Computed values

Within LDA, MgIrAgIn (P-42m) (remark: doubtful: it includes the strain energy of another functional's geometry) is found to have an energy of formation of -0.22 eV/atom.

hexagonal TaW3Se8 (No. 187) was studied in GFN1-xTB (tight binding), where its volume equals 18.7 Å³/atom.

monoclinic Hg8Te3Se5 (No. 8) was studied in r2SCAN+rVV10, where its lowest optical phonon at the zone centre (negative if imaginary) equals 10.71 cm⁻¹.

Within PBEsol, rhombohedral CoAl6 (No. 166) (nonmagnetic calculation) is found to have a lattice constant a of 2.810 Å, a lattice constant c of 45.88 Å, a density of 3.506 g/cm³ and a mean distance to the nearest neighbour of 2.642 Å.

trigonal Y2Pt4PbGa (No. 149) was studied in SevenNet-l3i5 (machine-learned potential), where its volume equals 20.3 Å³/atom.

rhombohedral Sr3Sb2O8 (No. 166) (+2% (0001) biaxial strain) was studied in PBEsol, where its calculated smallest direct gap equals 2.500 eV.

Within AM05, chalcopyrite CuBSe2 is found to have an onset of strong absorption (10 per μm) of 2.459 eV, a reflectance at 589 nm of 34.60 %, a refractive index at 589 nm of 3.856, an extinction coefficient at 589 nm of 0.053, a refractive index at 193 nm of 2.573 and an extinction coefficient at 193 nm of 2.087.

tetragonal Y2PdMn3Al4 (No. 115) was studied in PET-OMat-S (machine-learned potential) (remark: doubtful: it relaxed to a cell whose proportions differ from the given one's by over 8%), where its elastic constant C44 equals 43.04 GPa, its Poisson's ratio (Hill average) equals 0.303, its longitudinal speed of sound in a polycrystal equals 4.487 km/s, its transverse speed of sound in a polycrystal equals 2.387 km/s and its elastic Debye temperature equals 302.2 K.

Within PBEsol, rhombohedral Ba6Re2N6O (No. 148) (+0.8% (0001) biaxial strain) is found to have a lattice constant a of 8.115 Å, a lattice constant c of 16.98 Å, a density of 6.669 g/cm³, a mean distance to the nearest neighbour of 2.225 Å, a shortest distance from N to its first shell of neighbours of 1.812 Å and a longest distance from N to its first shell of neighbours of 1.812 Å.

Within PBEsol+DMFT, rhombohedral W6Ru7 (No. 166) is found to have a calculated band gap of 0.00 eV.

monoclinic Ca2LaNbO6 (No. 12) was studied in evGW@r2SCAN, where its calculated band gap equals 5.35 eV.

tetragonal V4CrCo3 (No. 123) (-1% (001) biaxial strain) was studied in PBEsol, where its volume equals 11.6 Å³/atom.

Within vdW-DF-cx, orthorhombic MgHg2Zn3Se6 (No. 25) (remark: doubtful: it includes the strain energy of another functional's geometry) is found to have an energy of formation of -0.58 eV/atom.

Within PBEsol, tetragonal NpCu4Al8 (No. 139) (+3% (001) biaxial strain) is found to have a density of states within about 0.4 eV of the Fermi level of 0.687 states/eV per atom, a spin polarisation near the Fermi level of 54.43 %, an energy relative to the unstrained cell of 19.36 meV/atom and a mean in-plane stress, positive in tension of 6.420 GPa.

Within r2SCAN, triclinic H2InCl5 (No. 1) (remark: doubtful: it includes the strain energy of another functional's geometry) is found to have an energy of formation of -0.90 eV/atom.

triclinic CaLa3Rh2Si2 (No. 1) was studied in r2SCAN, where its density of states within about 0.4 eV of the Fermi level equals 0.652 states/eV per atom.

orthorhombic Ag2MgCl2Br2 (No. 65) was studied in SevenNet-0+D3(BJ) (machine-learned potential), where its energy of formation equals -1.07 eV/atom.

Within OFR2, C48H20Cl4 (P-1) is found to have a calculated band gap of 2.04 eV.

Within HSE06, rhombohedral AgNi2IO6 (No. 146) (+2% (0001) biaxial strain) (remark: not the ground state) is found to have a volume of 11.9 Å³/atom.

Within MACE-MPA-0 (machine-learned potential), tetragonal Ti5MoCu4 (No. 123) is found to have a volume of 14.8 Å³/atom.

Within PBEsol, Pt3Ni2CuAl6 (Cmmm) is found to have an energy of formation of -0.74 eV/atom.

alpha-TeO2 (P41212) (+1% uniaxial strain along [001]) was studied in HSE06, where its calculated smallest direct gap equals 4.218 eV. As measured, unstrained TeO2 (alpha-TeO2 (paratellurite), P41212) has a smallest direct gap of 3.79 eV (powder, diffuse reflectance spectroscopy).

rhombohedral Y3MnFeSb3O14 (No. 166) was studied in PBEsol, where its volume equals 12.3 Å³/atom.

Within PET-OMat-S (machine-learned potential), MgAg4As2 (R-3m) is found to have a volume of 18.8 Å³/atom.

tetragonal Sc2GaAlN4 (No. 82) (+1.5% uniaxial deformation along [110]) was studied in PBEsol, where its energy relative to the unstrained cell equals 1.010 meV/atom and its uniaxial stress, positive in tension equals 1.700 GPa.

Within HSE12s, wurtzite ZnTe (No. 186) (-1% uniaxial deformation along [11-20]) is found to have a calculated band gap of 2.29 eV. Experimentally, ZnTe (P63mc) has a band gap of 2.3 eV (nanostructure, micro-photoluminescence of single nanowires at room temperature).

Within LDA, orthorhombic CaIrSn2 (No. 63) is found to have a density of states within about 0.2 eV of the Fermi level of 0.395 states/eV per atom.

tetragonal ErLi2Au3 (No. 123) was studied in HSEsol (remark: not the ground state), where its calculated band gap equals 0.00 eV.

Within r2SCAN, orthorhombic HfZr2Ni4Ge4 (No. 71) (-0.5% uniaxial deformation along [100]) is found to have a volume of 14.9 Å³/atom.

Within r2SCAN, RhCoHgAl (F-43m) (remark: doubtful: the cells may be in different spin or electronic states, so their differences needn't come from the stated change) is found to have an elastic constant C44 of 46.61 GPa.

orthorhombic Ag2CdSiSe4 (No. 31) was studied in HSE06, where its calculated smallest direct gap equals 1.492 eV and its median energy of the optical transitions equals 5.919 eV.

trigonal ZnAs2 (No. 164) was studied in PET-OMat-S (machine-learned potential), where its volume equals 19.9 Å³/atom. Experiment gives ZnAs2 (P21/c) a volume of 23.29 Å³/atom (diffraction).